DFT results

[rVV10] Mo₂SSe₂Te (Cm, No. 8), free-standing 2D crystal, 3-layer stack: cleavage energy = 0.5 J/m²
[TM] Mg3Zr4 (P63/m), Sn substituting for Mg, 1 in 12 (remark: doubtful: it includes the strain energy of another functional's geometry): substitution energy = -1.4 eV
[GGA-PBEsol] Fe₃PtPdNi₃ (P4mm, No. 99), neutral nickel on the platinum site (NiPt), 32-atom simulation cell, with respect to the elemental phases: formation energy = 0.5 eV
[HSE12s] HfTi₂Si₂ (P4/mbm, No. 127), (100) facet, d_slab = 3.4 Å: work function = 4.0 eV
[revTPSS] K₂Ag₂ZrTe₄ (C222, No. 21): formation energy = -0.7 eV per atom
[r²SCAN+D4] Sr₇Bi₃O₂ (I4/mmm, No. 139), neutral bismuth on the strontium site (BiSr) (site 3 of 3), calculated in a cell of 24 atoms: density of states within about 0.4 eV of the Fermi level = 0.173 states/eV per atom
[BLYP] Ba₂BiNbO₆ (C2/m, No. 12): calculated widest gap near the Fermi level = 2.079 eV, calculated gap between filled and empty levels = 2.079 eV; vs experimental value: Ba2BiNbO6 (double perovskite, R-3): band gap = 2.8 eV (film, 300 K, UV-vis-NIR absorption)
[GGA-PBEsol] Co2PdNi2 (I4/mmm), (110) surface, 5.4 Å film: surface energy = 2.5 J/m²
[HSEsol] HfTiSe₄, free-standing 2D crystal: electron affinity = 5.2 eV
[r2SCAN meta-GGA] IrZnGa₄ (I4/mcm, No. 140), neutral zinc on the gallium site (ZnGa), calculated in a cell of 24 atoms: mean outward shift of the defect site's first shell of neighbours = -0.013 Å, largest shift of a host atom = 0.115 Å
[HSE03] PdNi2P (Cmcm): density of states within about 0.2 eV of the Fermi level = 0.335 states/eV per atom
[GGA-PBEsol] Zr₄TiZn (P4/mmm, No. 123), (101) facet, d_slab = 6.0 Å: work function = 3.6 eV
[GGA-PBEsol] Pt₂Ag₃, slab cut parallel to the (110) plane, film thickness ~9 Å, {210}-oriented with respect to the parent cubic axes, Au in place of the outermost Ag: density of states within about 0.2 eV of the Fermi level = 0.594 states/eV per atom
[mBEEF] MgPtSn (P-62m), Al substituting for Pt (next to 3 Mg and 6 Sn), 1 in 9 (remark: doubtful: it includes the strain energy of another functional's geometry): substitution energy = 2.6 eV
[HSE06 hybrid DFT] SrMgPdAg (R3m), (11-20) surface, 9.2 Å film: work function = 3.4 eV
[GGA-PBEsol] AlN (F-43m, No. 216), silver substitutional on aluminum (AgAl), 1 out of 27: calculated widest gap near the Fermi level = 2.151 eV, calculated gap between filled and empty levels = 0.000 eV; vs experimental value: undoped AlN (zincblende, F-43m): band gap = 5.34 eV
[r2SCAN meta-GGA] HfIrRh₂ (P4/mmm, No. 123), neutral vacant hafnium site (VHf), calculated in a cell of 32 atoms: density of states within about 0.4 eV of the Fermi level = 0.877 states/eV per atom
[PET-OMat-S (machine-learned potential)] Hg₂Zn₃Se₂STe₂ (Cm, No. 8): volume = 28 Å³ per atom
[rMS-RPBEl] SnGe2 (C2/m), (001) surface, 8.2 Å film, hydrogen-capped: electron affinity = 3.6 eV
[r2SCAN meta-GGA] La4Sn2O (I4/mmm), (100) surface, 12.1 Å film: surface energy = 0.9 J/m²
[HSE06 hybrid DFT] Hf₂IrCo₂, slab cut parallel to the (100) plane, around 10 Å in thickness, indices relative to the ordered structure's axes, outermost Co exchanged for Ni: density of states within about 0.2 eV of the Fermi level = 0.440 states/eV per atom
[HISS+SOC] Rb₂CdSbH (P2₁/m, No. 11): calculated band gap = 2.2 eV
[HISS] Ba₂GaAl (R3m, No. 160), neutral vacant gallium site (VGa), calculated in a cell of 28 atoms: density of states within about 0.4 eV of the Fermi level = 0.711 states/eV per atom
[GGA-PBEsol] CaO₂ (C2/c, No. 15), (010) facet, d_slab = 8.9 Å: ionization energy = 3.5 eV